Calculated properties

According to PBEsol, GeS (space group R3m) ((0001) biaxial strain, ε = -1.5%) has a cell volume per atom of 18.9 Å³/atom. In the lab, unstrained GeS (Pnma) shows a volume of 20.48 Å³/atom (diffraction).
According to LDA, Hf2ZrMoO8 (space group Amm2) has a maximum local spin moment of 1.612 μB.
According to GFN1-xTB (tight binding), W3MoSe8 (space group Pmm2) (+2.4% uniaxial strain along [010]) has an electron band mass of 0.72 m₀.
According to r2SCAN, ordered Ga0.5Al0.5Sb (space group Cm) (uniaxial [010] strain of +3%) has a longest Ga bond length in the first coordination shell of 2.694 Å and a mean strain normal to the load axis of -0.705 %.
According to HSE06@PBE, In5AlN6 (space group Cm) (P = 2.5 GPa) has a theoretical energy band gap of 1.17 eV.
According to PBE, GaAs ((001) biaxial strain, ε = -1%) has an E(ε) − E(0) of 1.650 meV atom⁻¹ and a direction-averaged in-plane stress σip (positive for tension) of -1.098 GPa.
At the PBE level, ordered Mg0.5Zn0.5Si2O5 (space group Amm2) (in the unit cell of MgZnGe4O10) shows a mean nearest-neighbour distance of 1.864 Å and an average of the 6 shortest interatomic distances from the Si site of 1.923 Å.
According to Stillinger-Weber (force field), Cd2ZnTe3 (space group Cm) (uniaxial [001] strain of -0.5%) has a cell volume per atom of 31.9 Å³/atom.